formula  space group  case  theory  remark  result  observed
B2CoFe2Mn  Cmm2  -  SevenNet-l3i5 (machine-learned potential)  without LO-TO splitting  highest Γ-point phonon frequency 531 cm^-1  -
Ge2ZrTiO8  P2  +0.75% biaxial strain in the (001) plane  r2SCAN  -  atomic volume 12 Å³/atom  -
Ga2Si2O7  C2/c  -  TPSS  -  electron effective mass 0.39 m₀  -
LaYSc2O6  P-3m1  +3.6% shear strain between [11-20] and [0001]  PBE  -  calculated bandgap energy 3.3 eV  -
Ga2AsSb  P3m1  +3% biaxial strain in the (0001) plane  r²SCANh  doubtful: it includes the strain energy of another functional's geometry  E_strain 35.35 meV atom⁻¹  -
CuPt-ordered In0.5Ga0.5As  -  (0001)-plane biaxial strain: +2%  MACE-MPA-0 (machine-learned potential)  -  E_strain 6.937 meV atom⁻¹; ⟨σ∥⟩ (tension positive) 2.015 GPa  -
PdPtSi2  P21/m  -  PBE  -  formation energy from the elements -0.6 eV atom⁻¹  -
rock salt AgCl  Fm-3m  at a pressure of 1 GPa  GW (G0W0@PBE)  -  calculated bandgap energy 2.2 eV  AgCl (Fm-3m) at ambient pressure: band gap 3.0 eV
Al2Ta  P6222  at a pressure of 16 GPa  PBEsol  -  density of electronic states g(E) within roughly 0.2 eV on either side of the Fermi level 0.667 states/eV per atom  -
ZnSnF6  Pm  +1% biaxial strain in the (100) plane  PBE+D3(BJ)  -  d_max from Sn to its first coordination shell 2.110 Å; lattice strain perpendicular to the (100) planes -0.554 %  -
NbP3Ta2  P-6  -  PET-OMat-S (machine-learned potential)  -  formation energy from the elements -0.4 eV atom⁻¹  -
HfMg2O6Si  R3  -  SevenNet-0 (machine-learned potential)  -  atomic volume 10 Å³/atom  -
NbP  I41md  -  PET-MAD-S 1.6 (machine-learned potential)  -  C44 97.24 GPa; Poisson's ratio νH in the Hill approximation 0.257; polycrystalline P-wave velocity 6.820 km/s; transverse sound velocity vt of the polycrystalline aggregate 3.899 km/s; Debye temperature from elastic wave velocities 512.0 K  C44 109 GPa (tetragonal non-centrosymmetric, single crystal, 77 K, ultrasound pulse-echo)
Pb2BiNbO6  Pmm2  -  LAK  -  electron effective mass 0.57 m₀  -
ZrMo2NbN4  Cmmm  on the lattice of ZrTi2NbN4  LDA (VWN)  -  density of electronic states g(E) within roughly 0.2 eV on either side of the Fermi level 0.573 states/eV per atom  -
alpha-BeBr2  -  uniaxial strain ε = -3% along [001]  PBE+D3(BJ)  -  d_max from Br to its first coordination shell 2.181 Å; average lateral strain 0.726 %  -